First-principles data

| crystal | symmetry | case | method | remark | result | experiment |
|---|---|---|---|---|---|---|
| hexagonal LaThRu6B4 | No. 191 | - | r²SCAN | - | c33 374.4 GPa; c44 91.02 GPa; ThRu3B2–LaRu3B2 mixing energy (P6/mmm endmembers as reference) -0.454 meV atom⁻¹; ν_VRH 0.305; isotropic aggregate V_P 5.951 km s⁻¹; transverse sound velocity v_t of the polycrystalline aggregate 3.151 km s⁻¹ | - |
| orthorhombic ordered Hf0.75Ti0.25O2 | No. 42 | - | GGA-PBEsol | - | volume per atom 10.8 Å³/atom | - |
| rock-salt SrTe | No. 225 | - | GGA-PBE | - | unit-cell edge length a 6.717 Å; ρ_calc 4.717 g/cm^3; mean nearest-neighbour (NN) spacing 3.358 Å; shortest interatomic distance 3.358 Å | a = 6.66 Å (cF8), density = 4.83 g/cm³ (rock-salt) |
| Lu2AlGaB8 | Amm2 | neutral Ga-on-B antisite (site 2 of 5), 24-atom cell | r²SCAN+SOC | - | density of states N(E) averaged over approximately E_F ± 0.4 eV 0.131 states/eV per atom | - |
| orthorhombic AgTlSe | No. 62 | - | GGA-PBE | - | unit-cell edge length a 8.471 Å; cell length b 4.695 Å; c lattice constant 7.661 Å | a = 7.476, b = 4.638, c = 8.69 Å (diffraction, on the paper's own axes) |
| trigonal In3Ga2AlN6 | No. 156 | - | PBE0 | - | computed max. energy gap near E_F 1.912 eV; computed E_gap (HOMO-LUMO) 1.912 eV | - |
| orthorhombic LuRu3C | No. 65 | neutral carbon self-interstitial, biaxially strained by +2.4% in the (110) plane (ordered-cell indices), supercell of 30 atoms | r²SCAN | - | density of states N(E) averaged over approximately E_F ± 0.4 eV 0.421 states/eV per atom | - |
| trigonal Pb3C2Ge(11-20) surface | No. 156 | 8.0 Å slab | GGA-PBE | doubtful: the gap is so narrow that the bands may be crossed or inverted | computed energy gap 0.09 eV | - |
| monoclinic W3Ge2Si4(010) surface | No. 12 | 9.1 Å slab | PET-MAD-S 1.6 (machine-learned potential) | - | specific surface energy 1.92 J/m2 | - |
| trigonal Zr2CN(10-10) surface | No. 164 | 5.6 Å slab | GGA-PBE | - | mean nearest-neighbour (NN) spacing 2.225 Å; geometric slab thickness excluding atomic radii 4.172 Å; shortest interatomic distance 2.197 Å | - |
| Sn2Si3Ge5 | Cm | neutral Ge vacancy (site 5 of 5), 30-atom cell | GGA-PBEsol | - | density of states N(E) averaged over approximately E_F ± 0.4 eV 0.245 states/eV per atom | - |
| SiO2 | - | slab model of the (0001) surface, approximately 7 Å thick, with S on the outermost O sites | GGA-PBE | - | CBM depth below vacuum 4.36 eV | - |